Cd₅SeS₄ in R3m, #160, Va_S defect, site 3a at 0 0 0.25, in the growth that favours it most by r2SCAN+rVV10 with HSE06 band edges (remark: further charges may be stable) -> defect formation energy ΔH_D,q (q = +2, E_F = E_V) -0.32 eV, defect formation energy ΔH_D,q (q = 0, E_F = E_V) 1.28 eV
NaCl-type tin antimonide, (1 0 0) slab, terminated by SnSb over SnSb by r2SCAN+rVV10 -> vacuum work function 4.36 eV
In2(CN2)3 in R-3c, Zn on In's site by r2SCAN with HSE06 band edges (remark: further charges may be stable) -> (0/−) CTL above the VBM 0.91 eV, (0/−) CTL below the CBM 2.46 eV
rock-salt MgSe in Fm-3m, As on Se's site by r2SCAN with HSE06 band edges (remark: further charges may be stable) -> unpaired-electron count n_unp at a net charge of +3 0.00, unpaired-electron count n_unp at a net charge of +1 0.00, unpaired-electron count n_unp at a net charge of 0 1, unpaired-electron count n_unp at a net charge of -1 0.00
hafnium triselenide (HfSe₃) in P2₁/m, #11, (1 0 1̄) slab, terminated by a half layer of Se over Hf, a half layer of Se and Se, from the bulk band edges by r2SCAN+rVV10 -> electron affinity (EA) 4.74 eV
MgGaF₅ in C222₁, #20, Er_Mg defect by r2SCAN with HSE06 band edges (remark: 4f levels left out) -> (+/0) CTL above the VBM 6.84 eV, (+/0) CTL below the CBM 1.50 eV
cadmium monosulfide (CdS) in R3m, #160, (011̄2) slab, terminated by a half layer of Cd over S, from the bulk band edges by r2SCAN+rVV10 -> electron affinity (EA) 4.95 eV; vs expt.: CdS (P63mc): electron affinity 4.66 eV (photoemission ionisation energy minus band gap)
dimagnesium cobalt pentahydride (Mg₂CoH₅) in P4/nmm, #129, (2 0 1) slab, terminated by 2 H (out of CoH₄) over a half layer of Mg, CoH₂ (out of CoH₄) and Mg₂H₂ by DFT-r2SCAN -> isotropic surface stress f (tensile positive) 0.5 N/m
langasite-type strontium tantalum gallium silicate, (101̄0) slab, terminated by O over Sr, from the bulk band edges by DFT-HSE06 -> electron affinity (EA) 2.24 eV
La₂Sb in I4/mmm, #139, Va_La[0] defect, site 4c at 0 0.5 0, La-rich by r2SCAN+rVV10 -> E_form 0.69 eV
SnGeSe₂ in Pmc2₁, #26, (1 1 0) slab, terminated by Se over Se and SnGe by r2SCAN+rVV10 -> surface energy per unit area 0.47 J m⁻²
CuZnV₂O₇ in C2, #5, (0 0 1) slab, terminated by Zn over O, from the bulk band edges by DFT-r2SCAN -> ionisation energy 6.41 eV
Ag2MgGeS4 in Pmn21 by DFT-r2SCAN -> E above hull 8 meV per atom, cohesive energy 3.54 eV/atom, volumetric mass density 4.09 g/cm^3
pyrite-type magnesium ditelluride, O_Te defect by r2SCAN+rVV10 with HSE06 band edges -> luminescence band width at room temperature for capture of an electron by the defect with charge -1 0.33 eV
ThOBr in R-3m by DFT-HSE06 -> calculated monolayer energy gap 1.45 eV
Ca₈AsP₃I₄ in R3̄m, #166, O_I defect, site 9d at 0.5 0 0.5 by r2SCAN+rVV10 with HSE06 band edges (remark: further charges may be stable) -> unpaired-electron count n_unp at a net charge of 0 1, unpaired-electron count n_unp at a net charge of -1 0.00
aluminium nitride (AlN), Ca_Al-Be_Al complex by DFT-HSE06 -> E_b (Be_Al[0] + Ca_Al[0] -> (Be_Al–Ca_Al)[0], energy cost of separating the pair) 0.73 eV, E_b (Be_Al[−] + Ca_Al[0] -> (Be_Al–Ca_Al)[−], energy cost of separating the pair) 0.65 eV, E_b (Be_Al[−] + Ca_Al[−] -> (Be_Al–Ca_Al)[2−], energy cost of separating the pair) -0.42 eV
Y₃AlO₆ in Cmc2₁, #36, (1 1 0) slab, terminated by O over Y, O and Al by DFT-r2SCAN -> displacement of surface oxygen atoms away from the middle of the slab -0.21 Å
Cs₂RbInP₂ in Ibam, #72, Sn_In defect, in the growth that favours it most by r2SCAN+rVV10 with HSE06 band edges (remark: further charges may be stable) -> formation energy with the Fermi level at midgap 0.08 eV
GaₓFe₁₋ₓAs (x = 0.625) in F4̄3m, #216, disordered solid solution by DFT-r2SCAN -> average volume per atom 22.4 Å³/atom
MgCdTe₂ in I4̄2d, #122, Li_Mg defect, in the growth that favours it most by r2SCAN+rVV10 with HSE06 band edges (remark: further charges may be stable) -> formation energy with the Fermi level at midgap 0.20 eV
Hf₄NbC₄ in I4/m, #87, (1 0 1) slab, terminated by Hf over C, Hf and C by DFT-r2SCAN -> displacement of surface hafnium atoms away from the middle of the slab -0.15 Å
SrCu₂O₄ in I4₁/a, #88, Va_O defect by r2SCAN with HSE06 band edges (remark: further charges may be stable) -> full width at half maximum of the emission band at room temperature for hole capture at charge 0 0.30 eV
cubic lanthanum sesquioxide, S_O defect by r2SCAN with HSE06 band edges (remark: further charges may be stable) -> (4+/2+) CTL above the VBM 1.18 eV, (4+/2+) CTL below the CBM 3.74 eV, (2+/0) CTL above the VBM 1.70 eV, (2+/0) CTL below the CBM 3.22 eV, (0/−) CTL above the VBM 4.45 eV, (0/−) CTL below the CBM 0.47 eV
Ca(H₂PO₄)₂·H₂O in P1̄, #2, (0 0 1) slab, terminated by H over H and O, from the bulk band edges by r2SCAN+rVV10 -> ionisation energy 7.62 eV
AgMnSnS₄ in Imma, #74, (1 1 0) slab, terminated by a half layer of Ag over S by DFT-r2SCAN -> vacuum work function 5.77 eV
cubic Laves phase SrPd2 in Fd-3m, (111) surface, ending in Pd over Sr by DFT-r2SCAN -> vacuum work function 2.81 eV
tilasite (CaMg(AsO₄)F), Va_Mg defect by r2SCAN with HSE06 band edges -> (−/2−) CTL above the VBM 2.42 eV, (−/2−) CTL below the CBM 3.89 eV
BiCuO₂ in P2₁/m, #11, (0 0 1) slab, terminated by O over Bi, from the bulk band edges by DFT-HSE06 -> ionisation energy 5.03 eV
alpha-quartz silicon(IV) oxide, Cuᵢ-C_Si complex by DFT-HSE06 (remark: C_Si–Cu_i(-3) can rearrange into a lower defect; the host may rearrange around C_Si–Cu_i(-3); some electrons of C_Si–Cu_i(-3) may be the host's own; C_Si–Cu_i(-3) may not be converged; C_Si–Cu_i can rearrange into a lower defect) -> spin magnetic moment in the -3 charge state 0 Bohr magnetons
WMoS₄ in Amm2, #38, Re_Mo defect by r2SCAN+rVV10 with HSE06 band edges -> zero-phonon energy for hole capture at a centre of charge 0 1.17 eV, relaxation energy for hole capture in charge state 0 0.17 eV, mean energy of the phonons coupled to hole capture by a centre of charge 0 23 meV, Huang–Rhys factor (lower bound) for hole capture in the 0 charge state 7.3, classical activation barrier to radiationless hole capture at a centre of charge 0 1.47 eV, luminescence peak if a centre of charge 0 captures a hole radiatively 1.00 eV
germanium(IV) oxide (GeO₂) in P3₁21, #152, vacancy-mediated N diffusion on the O sublattice, α-quartz, -1 charge state by DFT-r2SCAN (remark: At the highest saddle the closed shell isn't the lowest electronic state) -> E_m (3D) 3.35 eV, energy at the top of the highest solute-atom jump 2.89 eV